First-principles data

Calculations on δ-NaAsSe2 with HSEsol yield a computed Eg^dir of 1.70 eV. Experiment gives NaAsSe2 (Pc) a band gap of 1.75 eV (powder, optical absorption edge).
With revPBE+D3, we obtain for rock-salt CrN (space group Fm-3m) a volume of 8.5 Å^3/atom. Measurements on it find a volume of 8.92 Å³/atom (diffraction).
With B3LYP, we obtain for pyrochlore La2Hf2O7 a computed Eg^dir of 6.33 eV.
With HISS, we obtain for zinc-blende BeS (with r2SCAN cell and atomic positions) a computed Eg^dir of 7.47 eV.
With optB88-vdW, we obtain for rock-salt RbCl an orientation-averaged shear modulus G of 8.65 GPa, an orientation-averaged Young's modulus of 22.4 GPa, an isotropic transverse contraction ratio of 0.296, a second-order elastic constant C11 of 46.2 GPa, a second-order elastic constant C12 of 4.4 GPa and a second-order elastic constant C13 of 4.4 GPa. Measurements on it find a shear modulus of 7.8 GPa, a Young's modulus of 21 GPa (cubic, polycrystal, 293 K), a Poisson's ratio of 0.268 (298.15 K), a C11 of 36.53 GPa (300 K) and a C12 of 6.1 GPa (rock salt, single crystal).
With r2SCAN0, we obtain for perovskite YFeO3 a volume of 11.1 Å^3/atom. In the lab, it shows a volume of 11.19 Å³/atom (diffraction).
With r2SCAN+D3, we obtain for orthorhombic I (space group Cmce) a cell parameter a of 7.453 Å, a length of lattice vector b of 4.572 Å and a unit-cell parameter c of 9.778 Å. As measured, I (Cmce) has a = 4.78, c = 9.77 Å (on the paper's own axes).
Calculations on DyNiSb (space group F-43m) with revPBE+D3 yield a cell parameter a of 6.238 Å. Experiment gives it a = 6.298 Å (MgAgAs type (half-Heusler)).
Calculations on γ-CuTi-type ZrAg with BEEF-vdW yield an enthalpy of formation of -0.10 eV/atom.
Calculations on C15 ZrCr2 (space group Fd-3m) with HSEsol yield a spin moment of chromium of 3.29 μB.
Calculations on wurtzite ZnO (space group P63mc) with LDA (remark: the highest polar mode's) yield a zone-centre transverse optical phonon frequency of 410 1/cm. Experimentally, it has a zone-centre TO phonon of 378 cm⁻¹ (single crystal, A1, inelastic neutron scattering).
With BEEF-vdW, we obtain for FeBr2 (space group P-3m1) (remark: in its own antiferromagnetic order) a magnetic moment per atom of 0.00 Bohr magnetons per atom. In experiments on FeBr2 (P-3m1), the saturation moment per atom is 1.416 μB (in a saturating field, 4.2 K, magnetization above the metamagnetic transition at 3.15 T).